Calculations on PbTiO3 (P21/m) with PBEsol yield a V/N of 15.2 A^3/atom. Experiment gives PbTiO3 (P4mm) a volume of 12.67 Å³/atom (158 K, diffraction).

Calculations on VNO5 (P4/nmm, #129) with BEEF-vdW yield a direction-averaged hole mass m_h (harmonic mean) of 2.495 m0.

Calculations on Cu2Ga2Se3Te (C2, #5) with LDA yield a V/N of 22.4 A^3/atom.

With GAM, we obtain for HgZnS2 (I-42d) (at 4.5 GPa) (remark: without LO-TO splitting) an ω_max(Γ) of 317 1/cm.

Calculations on YScP2 (R-3m) with PBEsol yield a V/N of 20.0 A^3/atom.

Calculations on Hf2TiPt9 (P-3m1, #164) (-0.75% biaxial strain in the (0001) plane) with PBEsol yield a calculated E_g of 0.00 eV.

Calculations on TiVGe (I4/mmm) with TPSS yield a N(E) within ~0.2 eV of E_F of 0.569 states/eV per atom.

Calculations on CaCO3 (R32, #155) with WC yield a calculated smallest direct gap of 5.462 eV.

With PBEsol, we obtain for Na2TlNbO4 (I-42m, #121) (-2% biaxial strain in the (001) plane) a strain energy per atom of 2.209 meV atom⁻¹ and an average of the two in-plane principal stresses (tension taken as positive) of -0.983 GPa.

Calculations on ZnO (F-43m) with HSE06 (remark: without LO-TO splitting) yield an ω_max(Γ) of 387 1/cm. In experiments on ZnO (P63mc), the highest zone-centre phonon is 551.7 cm⁻¹ (single crystal, 10 K, inelastic neutron scattering).

Calculations on CaWF6 (P312, #149) with RPA@r2SCAN yield a formation enthalpy of -3.04 eV per atom.

Calculations on LaNiPdAs2 (I-4m2, #119) (+1.5% biaxial strain in the (110) plane) with MACE-MPA-0 (machine-learned potential) yield a lowest zone-centre optic mode frequency (negative when imaginary) of -40.10 1/cm.

Calculations on RhCu3Ag (Cm) with r2SCAN yield a ρ_calc of 10.13 g cm⁻³, a nearest-neighbor distance averaged over all atoms of 2.555 Å, an a-axis length of 8.176 Å, a b of 3.818 Å, a unit-cell edge length c of 5.787 Å and a cell angle beta (conventional cell) of 133.2 deg.

Calculations on CsAuICl (Cm, #8) with LDA yield an electron effective mass of 0.61 m0.

With M05-2X, we obtain for GaAl2BP4 (R3m) (+2.4% biaxial strain in the (0001) plane) a calculated E_g of 3.77 eV.

With MS2, we obtain for HfTiWPd (P4mm, #99) a N(E) within ~0.2 eV of E_F of 0.679 states/eV per atom and a mean Fermi speed of 4.083 10⁵ m/s.

Calculations on Ca6MgCd3Ga2 (I4mm, #107) with HSE03 yield a N(E) within ~0.4 eV of E_F of 0.522 states/eV per atom.

With HSE06, we obtain for SnHf3CGe3 (P3m1, #156) (on the lattice of SnPb3CGe3) a N(E) within ~0.2 eV of E_F of 0.159 states/eV per atom.

With r2SCAN, we obtain for SrInBi (P3m1, #156) a formation enthalpy of -0.65 eV per atom.

Calculations on VMoSe4 (P-6m2, #187) with LDA yield a maximum atom-resolved spin moment of 0.000 μ_B.

With r2SCAN+rVV10, we obtain for Mg3BeC8 (Immm, #71) an electron effective mass of 0.41 m0.

With DSH, we obtain for Rb2LiBi (Cmcm, #63) (-2% biaxial strain in the (001) plane) a calculated smallest direct gap of 1.472 eV.

Calculations on Pt2Al (Fm-3m) with r2SCAN-L yield a V/N of 16.4 A^3/atom.

Calculations on CdI2-type SiS2 (P-3m1, #164) (-0.5% uniaxial strain along [11-20]) with rVV10 (remark: without LO-TO splitting) yield an ω_max(Γ) of 544 1/cm. Measurements on unstrained SiS2 (bulk chain structure of edge-sharing tetrahedra, Ibam) find a highest zone-centre phonon of 630 cm⁻¹ (Raman).

Calculations on W2Ru5Cu (Amm2, #38) with r2SCAN yield a N(E) within ~0.2 eV of E_F of 0.754 states/eV per atom.

With r2SCAN+rVV10, we obtain for Mg6NbV2Pb3 (C2/m, #12) a N(E) within ~0.4 eV of E_F of 0.384 states/eV per atom, a spin polarization around the Fermi energy of 3.21 % and a maximum atom-resolved spin moment of 2.727 μ_B.

Calculations on Sr2HfO4 (Pbam, #55) (-3% biaxial strain in the (001) plane) with r2SCAN yield a V/N of 14.2 A^3/atom.

With r2SCAN, we obtain for Si5C (P-6m2, #187) (-2% uniaxial strain along [1-100]) a lowest zone-centre optic mode frequency (negative when imaginary) of 73.78 1/cm.

With AM05, we obtain for AuMgBi (R-3m) (remark: doubtful: it includes the strain energy of another functional's geometry) a formation enthalpy of -0.27 eV per atom.

With rVV10, we obtain for Sc3BiSeTe5 (Cm, #8) (+1% biaxial strain in the (100) plane) (remark: without LO-TO splitting) an ω_max(Γ) of 237 1/cm.

Calculations on BiSbOS2 (Ima2) with HSE06 yield a calculated E_g of 1.56 eV.

Calculations on NbWSbP (Imm2, #44) with PET-OMat-S (machine-learned potential) (remark: without LO-TO splitting) yield an ω_max(Γ) of 348 1/cm.